First-principles data

We ran PBEsol on Al2 As6 B1 Ga3 (P3m1) (remark: without LO-TO splitting) and found that its highest phonon wavenumber at q = 0 (without LO–TO splitting) is 620 cm^-1.
When CaWO4 (I41/a) (-0.75% biaxial strain in the (001) plane) is calculated with PBEsol (remark: without LO-TO splitting), the highest phonon wavenumber at q = 0 (without LO–TO splitting) is 909 cm^-1. In the lab, unstrained CaWO4 (scheelite, I41/a) shows a highest zone-centre phonon of 912 cm⁻¹ (quoted from earlier observation).
We ran PET-MAD-S 1.6 (machine-learned potential) on Au3 Cu5 (Cmmm) (pressure: 12 GPa) (remark: without LO-TO splitting) and found that its highest phonon wavenumber at q = 0 (without LO–TO splitting) is 241 cm^-1.
When NO2 (nitrogen(IV) oxide) (Im-3) (pressure: 2 GPa) is calculated with HSE06+D3 (remark: without LO-TO splitting), the highest phonon wavenumber at q = 0 (without LO–TO splitting) is 1946 cm^-1. In experiments on NO2 (Im-3) at ambient pressure, the highest zone-centre phonon is 1724 cm⁻¹ (Raman).
We ran CHGNet 0.3.0 (machine-learned potential) on NbAs (niobium monoarsenide) (I41md) (remark: without LO-TO splitting) and found that its highest phonon wavenumber at q = 0 (without LO–TO splitting) is 172 cm^-1. As measured, it has a highest zone-centre phonon of 275 cm⁻¹ (body-centred tetragonal, non-centrosymmetric (C4v), single crystal, 300 K, Raman spectroscopy).
When Ag1 Ge2 La1 Ru2 (P4mm) is calculated with PBEsol (remark: without LO-TO splitting), the highest phonon wavenumber at q = 0 (without LO–TO splitting) is 282 cm^-1.
We ran PBEsol on ordered BeSe0.25Te0.75 (P-4m2) (pressure: 4 GPa) (remark: without LO-TO splitting) and found that its highest phonon wavenumber at q = 0 (without LO–TO splitting) is 588 cm^-1.
We ran MACE-MPA-0 (machine-learned potential) on BaPbF6 (barium hexafluoroplumbate(IV)) (R-3m) (remark: without LO-TO splitting) and found that its highest phonon wavenumber at q = 0 (without LO–TO splitting) is 489 cm^-1.
When Al1 Mn4 Zn1 (Cmmm) is calculated with PET-OMat-S (machine-learned potential) (remark: without LO-TO splitting), the highest phonon wavenumber at q = 0 (without LO–TO splitting) is 375 cm^-1.
We ran PBEsol on Ge3 Pd3 Ta1 Ti2 (Amm2) (remark: without LO-TO splitting) and found that its highest phonon wavenumber at q = 0 (without LO–TO splitting) is 276 cm^-1.
We ran PET-MAD-S 1.6 (machine-learned potential) on Hf1 N6 Nb4 Ta1 (P-6m2) (remark: without LO-TO splitting) and found that its highest phonon wavenumber at q = 0 (without LO–TO splitting) is 680 cm^-1.
We ran PBEsol on α-dimagnesium tricarbide (under +2.25% shear between [001] and [010]) (remark: without LO-TO splitting) and found that its highest phonon wavenumber at q = 0 (without LO–TO splitting) is 1745 cm^-1.
When Cd3 Hg1 S1 Te3 (P3m1) (-0.5% uniaxial deformation along [11-20]) is calculated with r2SCAN (remark: without LO-TO splitting), the highest phonon wavenumber at q = 0 (without LO–TO splitting) is 264 cm^-1.
When Br6 Ga1 Rb2 Y1 (R-3) (lattice parameters set to Rb2ScGaBr6 values) is calculated with PBEsol (remark: without LO-TO splitting), the highest phonon wavenumber at q = 0 (without LO–TO splitting) is 195 cm^-1.
When ordered In0.25Al0.75S (P63mc) is calculated with rVV10 (remark: without LO-TO splitting), the highest phonon wavenumber at q = 0 (without LO–TO splitting) is 467 cm^-1.
We ran r2SCAN on Cu2 Mn1 Se4 Si1 (I-42m) (+1.6% isotropic strain within the (001) plane) (remark: without LO-TO splitting) and found that its highest phonon wavenumber at q = 0 (without LO–TO splitting) is 392 cm^-1.
We ran r2SCAN on Al1 In5 Sb6 (P3m1) (remark: without LO-TO splitting) and found that its highest phonon wavenumber at q = 0 (without LO–TO splitting) is 309 cm^-1.
We ran r2SCAN on Al2 Au2 S3 Se1 (Cm) (remark: without LO-TO splitting) and found that its highest phonon wavenumber at q = 0 (without LO–TO splitting) is 420 cm^-1.
We ran PBEsol on Cr1 Ga1 Mn2 (Fm-3m) (+2.4% isotropic strain within the (001) plane) (remark: doubtful; without LO-TO splitting) and found that its highest phonon wavenumber at q = 0 (without LO–TO splitting) is 274 cm^-1.
We ran rVV10 on I6 Li2 Ti1 (R-3) (remark: without LO-TO splitting) and found that its highest phonon wavenumber at q = 0 (without LO–TO splitting) is 257 cm^-1.
We ran rigid-ion Morse (force field) on Al2 O6 Sn1 Zn1 (R3) (remark: without LO-TO splitting) and found that its highest phonon wavenumber at q = 0 (without LO–TO splitting) is 837 cm^-1.
We ran r2SCAN on Cd3 La1 Lu1 Sc1 (I4/mmm) (remark: without LO-TO splitting) and found that its highest phonon wavenumber at q = 0 (without LO–TO splitting) is 174 cm^-1.
When Ti2Mn3Fe (R-3m) (on the lattice of Sc2Mn3Fe) is calculated with SevenNet-0 (machine-learned potential) (remark: without LO-TO splitting), the highest phonon wavenumber at q = 0 (without LO–TO splitting) is 248 cm^-1.
When Al2 Pt5 Y1 (I4/mmm) is calculated with PBEsol (remark: without LO-TO splitting), the highest phonon wavenumber at q = 0 (without LO–TO splitting) is 354 cm^-1.
We ran revPBE0 on Cd1 S3 Te1 Zn3 (Cm) (-1.5% uniaxial deformation along [100]) (remark: without LO-TO splitting) and found that its highest phonon wavenumber at q = 0 (without LO–TO splitting) is 300 cm^-1.
When ordered InP0.125As0.875 (R3m) is calculated with r2SCAN (remark: without LO-TO splitting), the highest phonon wavenumber at q = 0 (without LO–TO splitting) is 317 cm^-1.
When B2 RhAl (Pm-3m) (+2% uniaxial strain along [110], other dimensions held) is calculated with PBEsol (remark: without LO-TO splitting), the highest phonon wavenumber at q = 0 (without LO–TO splitting) is 290 cm^-1.
We ran PBEsol on C2 Hf4 In1 Mg1 (P-6m2) (remark: without LO-TO splitting) and found that its highest phonon wavenumber at q = 0 (without LO–TO splitting) is 609 cm^-1.
When Pt2 S2 Se4 Ti1 (P3m1) (-1.5% isotropic strain within the (0001) plane) is calculated with GFN1-xTB (tight binding) (remark: doubtful: it relaxed to a cell whose proportions differ from the given one's by over 8%; without LO-TO splitting), the highest phonon wavenumber at q = 0 (without LO–TO splitting) is 275 cm^-1.
When Ga2AlBSb4 (P3m1) (-1% biaxial strain in the (0001) plane) is calculated with PBEsol (remark: without LO-TO splitting), the highest phonon wavenumber at q = 0 (without LO–TO splitting) is 519 cm^-1.
When Mg3 N3 W1 (Cmcm) is calculated with PET-MAD-S 1.6 (machine-learned potential) (remark: without LO-TO splitting), the highest phonon wavenumber at q = 0 (without LO–TO splitting) is 867 cm^-1.
We ran PBEsol on LaLiSTe (R-3m) (+0.75% biaxial strain in the (10-10) plane) (remark: without LO-TO splitting) and found that its highest phonon wavenumber at q = 0 (without LO–TO splitting) is 303 cm^-1.